DFT results

monoclinic BaSi₄O₉ (space group C2) | PBEsol | average electron effective mass: 0.58 mₑ
cubic Fe₂MnPd (space group Fm-3m) | r2SCAN | net spin moment: 2.54 μ_B/atom
trigonal ZrRuAs (space group P31m), at the lattice parameters of ZrRuP | PBEsol | electronic DOS in a window of about ±0.2 eV centered on the Fermi energy: 0.614 states/eV per atom
rhombohedral MgCdHg₂Se₄ (space group R3m) | PBEsol | elastic constant C44: 12.66 GPa | Poisson's ratio (Hill): 0.369 | speed of sound (longitudinal, polycrystalline): 3.322 km s⁻¹ | polycrystalline transverse sound velocity: 1.514 km s⁻¹ | Debye characteristic temperature from elastic data: 167.1 K
hexagonal RbY₂TlSe₄ (space group P-6m2) | PET-OMAD-S (machine-learned potential) | formation enthalpy: -1.56 eV/atom
tetragonal SrLaRu₂Pb₂ (space group P4mm) | r2SCAN | average volume per atom: 26.6 Å³ per atom
orthorhombic Cd₃Hg₂S₄Te (space group Imm2) | r2SCAN (remark: doubtful: the gap is so narrow that the bands may be inverted) | hole conductivity effective mass (directional harmonic mean): 0.150 mₑ
tetragonal FePt₃ (space group I4/mmm), biaxial ε∥ = -0.75%, (001) plane | LDA | average volume per atom: 13.9 Å³ per atom; vs measured: unstrained FePt3 (Pm-3m): volume 14.42 Å³/atom (diffraction)
monoclinic Ag₂CdSnSTe₃ (space group Cm), Cm-ordered, unlike-pair fraction 50% | HSE06 | average volume per atom: 31.6 Å³ per atom
monoclinic Ba₃SrZn₂O₆ (space group C2) | PBEsol (remark: doubtful) | hole conductivity effective mass (directional harmonic mean): 1.527 mₑ
tetragonal triuranium silicide, under biaxial strain of +2.4% in the (100) plane, other dimensions fixed | PBEsol | electronic DOS in a window of about ±0.2 eV centered on the Fermi energy: 2.300 states/eV per atom | ΔE vs. the undeformed cell: 24.63 meV atom⁻¹ | mean biaxial stress (tension positive): 8.244 GPa
triclinic C₄H₄GaI₃N₂ (space group P-1), biaxial ε∥ = -2.4%, (010) plane | HISS+SOC | theoretical band gap: 3.51 eV
cubic strontium nitride hydride (Sr₂NH) (space group Fd-3m), at the lattice parameters of Sr₂NF | r2SCAN | theoretical band gap: 1.92 eV
tetragonal Sc₅MnPd₄ (space group P4/mmm), FM | LDA | formation enthalpy: -0.74 eV/atom
rhombohedral KClF₆ (space group R-3m), biaxial ε∥ = -0.8%, (11-20) plane | PBEsol (remark: doubtful: two programs disagree under PBEsol) | average electron effective mass: 1.84 mₑ
trigonal CsHgInCl₆ (space group P312) | G0W0+BSE | binding energy Eb of the lowest-energy direct exciton: 1.407 eV | energy of the lowest optically active exciton: 4.221 eV | n(589 nm) with excitonic effects: 1.719
ZrTaPt8 (space group Cmmm), on the lattice of ZrTaAu8 | r2SCAN-L | electronic DOS in a window of about ±0.2 eV centered on the Fermi energy: 1.488 states/eV per atom
tetragonal AuIn₂ (space group I4/mcm) | MACE-MPA-0 (machine-learned potential) | average volume per atom: 23.1 Å³ per atom; vs measured: AuIn2 (Fm-3m): volume 22.91 Å³/atom (diffraction)
Ti4CoPd (space group P4/mmm) | r2SCAN | unit-cell edge length a: 3.029 angstrom | lattice parameter c: 9.927 angstrom | crystallographic density Dx: 6.503 g cm⁻³ | mean nearest-neighbour distance: 2.669 angstrom
NbRuCo4 (space group F-43m) | MACE-MPA-0 (machine-learned potential) (remark: without LO-TO splitting) | ω_max(Γ): 276 cm^-1
Sc2FeGaC (space group P4/mmm) | PET-OMat-S (machine-learned potential) | elastic constant C44: 64.53 GPa | Poisson's ratio (Hill): 0.246 | speed of sound (longitudinal, polycrystalline): 6.682 km s⁻¹ | polycrystalline transverse sound velocity: 3.879 km s⁻¹ | Debye characteristic temperature from elastic data: 518.3 K
C28H14Cl2N4 (space group P-1), +1.5% biaxial strain in the (001) plane | rVV10 (remark: without LO-TO splitting) | ω_max(Γ): 3120 cm^-1
tetragonal Cs₃FeSe₄ (space group I4/mmm) | LDA (remark: not the ground state) | electronic DOS in a window of about ±0.2 eV centered on the Fermi energy: 0.800 states/eV per atom | spin polarisation of the electronic states near the Fermi level: -33.45 % | maximum local spin moment: 2.740 μ_B
PtNi4Zn (space group Cmmm), spins alternating (001) planes | r2SCAN-L | net spin moment: 0.00 μ_B/atom